| formula | symmetry | case | theory | remark | result | expt. |
|---|---|---|---|---|---|---|
| OsN2 | Pnnm | - | HSE06 hybrid DFT | - | lowest optical phonon at the zone centre (negative if imaginary) 178.6 cm⁻¹ | - |
| HfCuGa2 | P4/mmm | - | DFT (PBEsol) | - | phonon-limited resistivity at 300 K 14.6 μΩ cm | - |
| TiMo3 | Fm-3m | - | PET-OMAD-S (machine-learned potential) | without LO-TO splitting | highest zone-center phonon 288 cm⁻¹ | - |
| MgAg2PbS4 | P-42m | - | r2SCAN meta-GGA | - | volume 24.6 Å³ per atom | - |
| CaCd5P4 | P-3m1 | fixed CaMg5P4 cell | DFT-LDA | - | density of states within about 0.2 eV of the Fermi level 0.105 states/eV per atom | - |
| TiNiCuZn | F-43m | - | r2SCAN meta-GGA | - | volume 12.7 Å³ per atom | - |
| Ag2ZnGeTe4 | I-4 | - | DFT (PBEsol) | - | elastic constant C44 23.50 GPa; Poisson's ratio (Hill average) 0.343; longitudinal speed of sound in a polycrystal 3.451 km/s; transverse speed of sound in a polycrystal 1.688 km/s; elastic Debye temperature 182.5 K | - |
| Mo5WH6 | P-62m | - | r2SCAN meta-GGA | - | volume 8.7 Å³ per atom | - |
| In2Ga4PAs5 | Pmm2 | - | HSE06 hybrid DFT | - | volume 24.2 Å³ per atom | - |
| ScPd2InGa2 | P-3m1 | - | PET-OMat-S (machine-learned potential) | without LO-TO splitting | highest zone-center phonon 222 cm⁻¹ | - |
| R-Nb2O5 | - | uniaxially strained by -3% along [001] | r2SCAN meta-GGA | - | volume 13.8 Å³ per atom | unstrained Nb2O5 (C2/m): volume = 14.64 Å³/atom (diffraction) |
| ReB2 | R-3m | -0.8% biaxial strain in the (10-10) plane | r2SCAN meta-GGA | - | strain normal to the (10-10) plane 0.493 % | - |
| Pb3CdS2Se2 | R3m | -4.5% uniaxial strain along [11-20] | HSE06 hybrid DFT | - | lowest optical phonon at the zone centre (negative if imaginary) 32.08 cm⁻¹ | - |
| Tl2SBr5Cl | I4mm | - | DFT-LDA | - | mean electronic relative permittivity 7.667; long-wavelength refractive index (mean over directions) 2.769 | - |
| Ta2WN3 | Amm2 | - | DFT-LDA | doubtful: it includes the strain energy of another functional's geometry | formation energy -1.45 eV per atom | - |
| Ga5Al3N7P | P3m1 | - | HISS+SOC | doubtful: the k-points may have missed a band edge, or a crossing of bands | calculated band gap 0.17 eV | - |
| CuCNS | P6_3mc | - | rSCAN | - | calculated smallest direct gap 2.671 eV | CuCNS (rhombohedral beta-CuCNS, R3m): smallest direct gap = 3.84 eV (film, UV-vis absorption) |
| Sr4NiPtCu2P4 | Imm2 | (001)-plane biaxial strain: -1% | PBEsol+DMFT | - | largest lasting moment of a d shell in the paramagnet 0.096 μB; largest instantaneous moment of a d shell 0.928 μB; mass enhancement of the quasiparticles 1.135 | - |
| Rb2HfCl2I4 | C2/m | uniaxially strained by +1% along [100] | HSE06 hybrid DFT | - | calculated smallest direct gap 3.421 eV | - |
| La3Bi2Te | Immm | - | r2SCAN meta-GGA | - | density of states within about 0.2 eV of the Fermi level 0.371 states/eV per atom | - |
| LiTaO3 | Pm-3m | - | HSE06 hybrid DFT | - | calculated band gap 3.83 eV | LiTaO3 (R3c): band gap = 4.8 eV (powder, UV-vis diffuse reflectance) |
| Fe4AlGaB4 | C2/m | - | WC | - | calculated band gap 0.00 eV | - |
| ordered InAs0.25Sb0.75 | R3m | - | HSE06 hybrid DFT | - | density of states within about 0.2 eV of the Fermi level 0.022 states/eV per atom | - |
| TlLiCu2Br4 | I222 | - | HSE06 hybrid DFT | - | calculated band gap 3.75 eV | - |
| AlSnTe3 | P-31m | - | optB86b-vdW | - | electron effective mass 0.08 electron masses | - |
| Cs2LiTlCl6 | Fm-3m | (001)-plane biaxial strain: +0.5% | HISS | - | calculated band gap 3.41 eV | - |
| CsCl-type VRu | - | - | DFT (PBEsol) | - | density of states within about 0.2 eV of the Fermi level 1.613 states/eV per atom; mean Fermi velocity 3.088 10⁵ m/s | - |
| RbCsSc2Te4 | P-6m2 | - | DFT (PBEsol) | - | formation energy -1.25 eV per atom | - |
| PtGe2 | Fm-3m | - | HSE06 hybrid DFT | - | volume 18.0 Å³ per atom | PtGe2 (Pnnm): volume = 17.39 Å³/atom (diffraction) |
| LaAl | Pm-3m | - | DFT (PBEsol) | without LO-TO splitting | highest zone-center phonon 199 cm⁻¹ | - |
| GeSiC | Cm | - | MACE-MPA-0 (machine-learned potential) | doubtful: it relaxed to a cell whose proportions differ from the given one's by over 8% | lowest optical phonon at the zone centre (negative if imaginary) 113.6 cm⁻¹ | - |
| Cu2In | Cmcm | +1.5% biaxial strain parallel to (001), zero out-of-plane strain | DFT-LDA | - | calculated band gap 0.00 eV | - |